DFT results

| compound | symmetry | case | lab value | method | remark | highest optical phonon frequency at Γ [cm^-1] |
|---|---|---|---|---|---|---|
| monoclinic BiLa4AsSb2 | P2/m | - | - | PBEsol | without LO-TO splitting | 152 |
| tetragonal V2GaYO8 | I-4 | - | - | PBEsol | without LO-TO splitting | 834 |
| trigonal Ti3S2Se4 | P3m1 | - | - | rVV10 | without LO-TO splitting | 339 |
| orthorhombic Pd5Ta | Cmmm | under biaxial strain of +2.4% in the (010) plane | - | HSE06 | without LO-TO splitting | 209 |
| orthorhombic TaNb3AsBi3 | Pmm2 | +2.4% uniaxial deformation along [010], cell otherwise fixed | - | MACE-MPA-0 (machine-learned potential) | without LO-TO splitting | 180 |
| SrLi6F8 | R-3 | - | - | PET-MAD-S 1.6 (machine-learned potential) | without LO-TO splitting | 558 |
| In5Ga2Sb7 | I-4m2 | - | - | PET-OMAD-S (machine-learned potential) | without LO-TO splitting | 202 |
| tetragonal Pt3W | I4/mmm | at 5 GPa | - | HSE06 | without LO-TO splitting | 193 |
| tetragonal Ag3Ni2Rh | P4/mmm | cell parameters taken from RhNi2Zn3 | - | MACE-MPA-0 (machine-learned potential) | without LO-TO splitting | 280 |
| half-Heusler PtTiGe | F-43m | +1.6% equibiaxial strain in (001), other strain components zero | - | r²SCAN | without LO-TO splitting | 237 |
| monoclinic AgAsCO | P2_1/m | - | - | LDA | without LO-TO splitting | 1889 |
| hexagonal Zn4AuZr | P6/mmm | - | - | PBEsol | without LO-TO splitting | 228 |
| trigonal GaBP2 | P3m1 | under biaxial strain of -1.5% in the (0001) plane | - | PET-OMAD-S+D3(BJ) (machine-learned potential) | without LO-TO splitting | 738 |
| orthorhombic Ga6Ir2CeLa | Amm2 | under biaxial strain of +2% in the (001) plane | - | r²SCAN | without LO-TO splitting | 252 |
| GeH3Cl | Cmc21 | at 3 GPa | - | PET-OMat-S+D3(BJ) (machine-learned potential) | without LO-TO splitting | 2192 |
| tetragonal InTi2ScC | P4/mmm | - | - | PBEsol | without LO-TO splitting | 632 |
| rhombohedral Ba2NCl | R-3m | - | - | PBEsol | without LO-TO splitting | 360 |
| P | R-3m | - | P (orthorhombic A17 black phosphorus, Cmce): highest zone-centre phonon 467 cm⁻¹ (Raman) | PET-OMat-S+D3(BJ) (machine-learned potential) | without LO-TO splitting | 584 |
| cubic NiMoNbTa | F-43m | - | - | PBEsol | without LO-TO splitting | 226 |
| tetragonal silicon disulfide | I-42d | - | SiS2 (bulk chain structure of edge-sharing tetrahedra, Ibam): highest zone-centre phonon 630 cm⁻¹ (Raman) | PBEsol | without LO-TO splitting | 541 |
| monoclinic Ni2Y2CSi2 | C2/m | at 1.5 GPa | - | HSE06 | without LO-TO splitting | 822 |
| tetragonal NbSr2O4 | I4/mmm | cell parameters taken from Ba2NbO4 | - | HSE06 | without LO-TO splitting | 519 |
| tetragonal AlMn3Cr2 | P4/mmm | - | - | r²SCAN | without LO-TO splitting | 391 |
| tetragonal CuPb2O4 | I4/mmm | - | - | r²SCAN | without LO-TO splitting | 581 |